AuSe (P63/mmc): calculated and measured properties

Lattice constant c. Calculations give 5.764 Å with PBE+D3(BJ). In the lab it is 5.39 Å (diffraction).

Lattice constant a. Calculations give 4.089 Å with PBE+D3(BJ). In the lab it is 4.12 Å (diffraction).

Volume. Calculations give 20.87 Å³/atom with PBE+D3(BJ) and 20.81 Å³/atom with PBE+D4. Experiment gives 19.81 Å³/atom (diffraction).